DFT results

At the r2SCAN+rVV10 level, Nb2Te2S (P21/m) shows a volume per atom of 23 Å^3/atom. At the HSEsol level, Hf15 O32 V1 (Cm) shows a volume per atom of 10 Å^3/atom. At the r²SCAN level, Ga2 Mg2 O5 (Pbcm) shows a volume per atom of 10 Å^3/atom. According to r²SCAN, Cd1 Sb2 Se4 (C2/m) has a volume per atom of 28 Å^3/atom. According to r²SCAN, Gd1 O2 Y1 (P63/mmc) has a volume per atom of 18 Å^3/atom. At the r²SCAN level, Cs1 Hg1 Te1 (Immm) shows a volume per atom of 42 Å^3/atom. According to r²SCAN, Ag3 Ga8 Y3 (Immm) has a volume per atom of 19 Å^3/atom. According to HSE06+D3, Ca1 I4 Pb1 (C2/m) has a volume per atom of 39 Å^3/atom. At the r2SCAN+rVV10 level, Ag1 Rb2 S4 V1 (Fddd) shows a volume per atom of 28 Å^3/atom. Measurements on Ag1 Rb2 S4 V1 (Fddd) find a volume of 28.16 Å³/atom (diffraction). According to r²SCAN, Ca1 Ge3 Rh1 (I4mm) has a volume per atom of 19 Å^3/atom. According to r2SCAN+rVV10, pyrite FeS2 (Pa-3) (treated as non-magnetic) has a volume per atom of 13 Å^3/atom. Experiment gives FeS2 (Pa-3) a volume of 13.24 Å³/atom (diffraction). According to r²SCAN, Cl1 O8 Pb2 Se2 V1 (P21) has a volume per atom of 16 Å^3/atom. Measurements on it find a volume of 15.75 Å³/atom (293 K, diffraction). According to r²SCAN, LiAu3Ga (P21/m) has a volume per atom of 16 Å^3/atom. According to r²SCAN, NdPdAs (P63/mmc) has a volume per atom of 21 Å^3/atom. At the LDA level, Ca2InPN4 (Pmn21) shows a volume per atom of 14 Å^3/atom. According to r²SCAN, Cs4RhO5 (P21/m) has a volume per atom of 23 Å^3/atom.